Calculated properties

With DFT (LDA), we obtain for hexagonal Ni₃ScB₂ in P6/mmm a density of states within about 0.4 eV of the Fermi level of 0.602 states/eV per atom.
Calculations on tetragonal Al₃CuRu₂ in P4/mmm with TM yield a density of states within about 0.4 eV of the Fermi level of 0.402 states/eV per atom.
Calculations on monoclinic Y₆N₃S₂O in C2/m (constrained to the Sc₆N₃S₂O lattice) with DFT-PBEsol yield a density of states within about 0.4 eV of the Fermi level of 0.218 states/eV per atom.
With AM05, we obtain for theta-manganese mononitride (+3% axial strain in the [110] direction) a density of states within about 0.4 eV of the Fermi level of 0.443 states/eV per atom and a largest spin moment on one atom of 3.176 μB. In the lab, unstrained MnN (theta-MnN, tetragonally distorted NaCl type, I4/mmm) shows an ordered moment of 3.3 μB (for Mn, 300 K, neutron powder diffraction).
With DFT-r2SCAN, we obtain for monoclinic Ga₂AlZr₆N₃ in C2/m a density of states within about 0.4 eV of the Fermi level of 0.355 states/eV per atom.
With DFT (LDA), we obtain for La2Ni8PtSi in Immm a density of states within about 0.4 eV of the Fermi level of 0.859 states/eV per atom.
With DFT (LDA), we obtain for monoclinic BiCd₂Ag₃O₆ in C2/m a density of states within about 0.4 eV of the Fermi level of 0.249 states/eV per atom.
With DFT (LDA), we obtain for monoclinic HfLaSrBaO₆ in Cm a density of states within about 0.4 eV of the Fermi level of 0.936 states/eV per atom.
With r2SCAN+D4, we obtain for monoclinic Al₅N₂SbP₂ in Cm a density of states within about 0.4 eV of the Fermi level of 0.092 states/eV per atom.
With DFT-PBEsol, we obtain for orthorhombic Zn₃AuCu₂Pd₆ in Cmmm a density of states within about 0.4 eV of the Fermi level of 0.269 states/eV per atom and a highest zone-centre vibration of the computed cell of 235.3 cm⁻¹.
Calculations on triclinic Sb₂AsP₉ in P1 with optB88-vdW yield a density of states within about 0.4 eV of the Fermi level of 0.193 states/eV per atom and an energy of mixing from AsP3 and SbP3 in the Pm structure of 5.507 meV/atom.
Calculations on orthorhombic CoMn₃La₂Ge₄ in C222 with DFT-PBEsol yield a density of states within about 0.4 eV of the Fermi level of 0.777 states/eV per atom, a spin polarisation near the Fermi level of -19.20 %, a shear modulus (Hill average) of 56.81 GPa, a Young's modulus (Hill average) of 146.2 GPa, a highest zone-centre vibration of the computed cell of 290.3 cm⁻¹ and a largest spin moment on one atom of 2.438 μB.